Computed values

According to PET-MAD-S 1.6 (machine-learned potential), the (001) facet of MgPd₇Sb₂As₂ in C2/m, no. 12 (slab thickness = 15.0 Å) has a surface formation energy of 1.0 J m-2.
According to DFT (r2SCAN), HfTiSe₃Te in P2₁/m, no. 11 (remark: doubtful: the average over energy may be far from the value at the Fermi level itself, and can even change the other way) has an electronic density of states near the Fermi level (within about 0.4 eV) of 0.318 states/eV per atom.
According to B1WC, Li₂HfTeO₆ in R3, no. 146 has a computed largest spacing between adjacent energy levels near the Fermi level of 4.936 eV and a computed energy separation between the highest filled and lowest empty states of 4.936 eV. In experiments on Li2HfTeO6 (R3), the band gap is 3.98 eV (powder).
At the hybrid DFT (HSE06) level, Nb₄SiBi₂ in I4/mcm, no. 140 (remark: doubtful: it includes the strain energy of another functional's geometry) shows a formation energy per atom of -0.4 eV/atom.
According to DFT (PBEsol), In₂Ga₃AsSb₄ in R3m, no. 160 has a C44 of 23.67 GPa, a ν (Hill average) of 0.276, a calculated Vickers hardness (empirical relation) of 3.958 GPa, a speed of sound (longitudinal, polycrystalline) of 3.888 km s⁻¹, an aggregate shear-wave velocity V_S of 2.163 km s⁻¹ and a θ_D from elastic constants of 231.7 K.
At the DFT (r2SCAN) level, a calcium substitutional on yttrium (Ca_Y) (site 1 of 2) in LaY₂Sc₃O₉ in P1, no. 1 (1 of 4 replaced) shows a ΔE_sub of 3.8 eV.
According to BEEF-vdW, Rb₄Hg₂O in C2/m, no. 12 has a computed band gap of 0.0 eV.
According to DFT (LDA), a tellurium substitutional on bismuth (Te_Bi) (site 1 of 2) in SiBi₄Se₇ in P3̄m1, no. 164 (1 of 12 replaced) (remark: doubtful: it includes the strain energy of another functional's geometry) has a ΔE_sub of 1.7 eV.
According to DFT (LDA), Cl substituting for O in ScCuOS in R-3m (1 in 8) has a net spin magnetization integrated over the cell of 1 μ_B and a highest spin moment of any atom of 0.276 μ_B.
At the HISS level, the (010) facet of Ag₂SnTe₃ in Fdd2, no. 43 (slab thickness = 13.5 Å) shows an electron affinity χ of 4.7 eV.
According to hybrid DFT (HSE06), orthorhombic CaZrO3 in Pnma has a computed largest spacing between adjacent energy levels near the Fermi level of 5.676 eV and a computed energy separation between the highest filled and lowest empty states of 5.676 eV.
According to MACE-MPA-0 (machine-learned potential), Sc₂Co₃Al in P6₃/mmc, no. 194 has an atomic volume of 14 Å³ per atom.
At the DFT (PBEsol) level, a (100) film of Ba₂In₃Bi₂ (about 12 Å thick, orientation given in the ordered crystal's axes, with arsenic in place of the outermost bismuth) shows a ⟨d_NN⟩ of 3.122 Å, a thickness t measured between outermost atomic centres of 9.048 Å and a nearest-neighbor distance between a substituted site and the rest of the film of 2.960 Å.
According to DFT (r2SCAN), neutral antisite indium on the bismuth sublattice (In_Bi) (site 2 of 2) in In₁₂SnBi₃ in P4/mmm, no. 123 (supercell of 32 atoms) (remark: doubtful) has an electronic density of states near the Fermi level (within about 0.4 eV) of 0.438 states/eV per atom.
According to DFT (PBEsol), Nb₃WMo₂ in Cmmm, no. 65 has a computed band gap of 0.0 eV.
At the rSCAN level, a neutral native aluminum interstitial (Alᵢ) in ScPtAl in Pnma, no. 62 (supercell of 24 atoms) shows an electronic density of states near the Fermi level (within about 0.4 eV) of 0.480 states/eV per atom.
According to DFT (r2SCAN), Cs2Rb2Cd4SbAs3 in I4mm has a CBM effective mass of 0.21 mₑ.
According to DFT (PBEsol), Pt4Pd3Sb in I4/mmm has a frequency of the lowest Γ-point optical mode (negative values denote imaginary frequencies) of 75.09 cm^-1.
According to DFT (r2SCAN), a neutral Ge-on-Si antisite in Sr2AgGeSi2 in Fmmm (24-atom cell) has an electronic density of states near the Fermi level (within about 0.4 eV) of 0.190 states/eV per atom.
At the DFT (r2SCAN) level, La₃RhSe₂ in I4/mmm, no. 139 shows an atomic volume of 28 Å³ per atom.
According to DFT (PBEsol), the (010) facet of InGaAl₃Sb₅ in Cm, no. 8 (slab thickness = 6.6 Å) has an electron affinity χ of 4.8 eV.
At the PET-OMAD-S (machine-learned potential) level, N substituting for S in CdZn3S2Se2 in P-4m2 (1 in 8) shows a ΔE_sub of 2.8 eV.
According to hybrid DFT (HSE06), a (110) film of MgAuSb (thickness: approx. 11 Å, indexing: ordered cell) has a work function φ of 4.2 eV.
According to TPSS, a neutral titanium vacancy (V_Ti) in TiAl₂ in Pmmn, no. 59 (24-atom supercell, Al-rich conditions) (remark: doubtful: it includes the strain energy of another functional's geometry) has an E_form of 1.8 eV.